Calculated properties

r2SCAN+rVV10 gives Rb2GeF6 (space group P-3m1, No. 164) a mean atomic volume of 15.1 Å³ per atom. Experiment gives it a volume of 15.61 Å³/atom (diffraction). r2SCAN gives Pt2TlBi (space group P-6m2, No. 187) a mean atomic volume of 22.3 Å³ per atom. r2SCAN predicts that RbCuCr2O8 (space group C2/m, No. 12) has a mean atomic volume of 15.1 Å³ per atom. r2SCAN+rVV10 gives Na3LaBr6 (space group P-31c, No. 163) a mean atomic volume of 31.8 Å³ per atom. r2SCAN gives YMnOs (space group Imma, No. 74) a mean atomic volume of 18.1 Å³ per atom. r2SCAN gives Rh5Sn3 (space group P63/mcm, No. 193) a mean atomic volume of 17.5 Å³ per atom. r2SCAN predicts that Cs2NiO3 (space group Cmcm, No. 63) has a mean atomic volume of 22.1 Å³ per atom. r2SCAN predicts that NaVH4 (space group P4/mmm, No. 123) (spin polarization neglected) has a mean atomic volume of 7.8 Å³ per atom. PBE gives TaNb3B4 (space group Pmm2) a mean atomic volume of 11.4 Å³ per atom. r2SCAN gives Na2Zn4O5 (space group C2/m) a mean atomic volume of 12.1 Å³ per atom. PBE gives Na2MnTeO6 (space group P21/c, No. 14) a mean atomic volume of 10.8 Å³ per atom. r2SCAN predicts that UNpSe5 (space group P42mc) has a mean atomic volume of 23.4 Å³ per atom. PBEsol gives LiV4S8 (space group P63/mmc, No. 194) a mean atomic volume of 16.6 Å³ per atom. r2SCAN+U predicts that Mo2O5 (space group C2/c, No. 15) has a mean atomic volume of 15.1 Å³ per atom. HSE06 predicts that monoclinic BaBiO3 (space group C2/m, No. 12) has a mean atomic volume of 16.4 Å³ per atom. Measurements on it find a volume of 16.42 Å³/atom (diffraction). r2SCAN+U gives Li2Ni3RuO8 (space group C2/m) a mean atomic volume of 9.9 Å³ per atom. r2SCAN+rVV10 gives PbHfO3 (space group P4mm, No. 99) a mean atomic volume of 14.2 Å³ per atom. Experimentally, PbHfO3 (Pbam) has a volume of 13.97 Å³/atom (diffraction). r2SCAN predicts that Th2SnN2Br (space group I4/mmm, No. 139) has a mean atomic volume of 22.7 Å³ per atom. r2SCAN gives Ca3Pb3Ir2O12 (space group P1, No. 1) a mean atomic volume of 13.6 Å³ per atom. r2SCAN gives CrNiRh (space group Cmcm, No. 63) a mean atomic volume of 12.5 Å³ per atom. r2SCAN gives MnV4N5 (space group R3m) a mean atomic volume of 8.5 Å³ per atom. r2SCAN predicts that NiSn(BO3)2 (space group R-3) has a mean atomic volume of 9.4 Å³ per atom. r2SCAN predicts that Cs3AgCd2Sn2 (space group C2/m, No. 12) (spin polarization neglected) has a mean atomic volume of 40.9 Å³ per atom. r2SCAN predicts that Y2Ni9Ga (space group Cmmm, No. 65) has a mean atomic volume of 13.5 Å³ per atom. PBE gives AgCu3V4O12 (space group Im-3) a mean atomic volume of 9.8 Å³ per atom. As measured, it has a volume of 9.64 Å³/atom (300 K, diffraction). PBE gives Li2AlCrS4 (space group P2/c, No. 13) a mean atomic volume of 15.9 Å³ per atom. r2SCAN+rVV10 predicts that YbBrF (space group P4/nmm, No. 129) has a mean atomic volume of 19.3 Å³ per atom. r2SCAN predicts that SO3 (space group Cc, No. 9) has a mean atomic volume of 13.9 Å³ per atom. In the lab, SO3 (Pna21) shows a volume of 14.34 Å³/atom (diffraction). r2SCAN+D4 predicts that Ti2VS4 (space group C2/m, No. 12) has a mean atomic volume of 16.8 Å³ per atom. r2SCAN gives beta-BaZn2As2 a mean atomic volume of 23.0 Å³ per atom. As measured, BaZn2As2 (Pnma) has a volume of 23.19 Å³/atom (diffraction). r2SCAN predicts that Li2WS4 (space group P-42c, No. 112) has a mean atomic volume of 30.6 Å³ per atom. PBE predicts that NaAgCrO4 (space group I-4, No. 82) has a mean atomic volume of 17.9 Å³ per atom.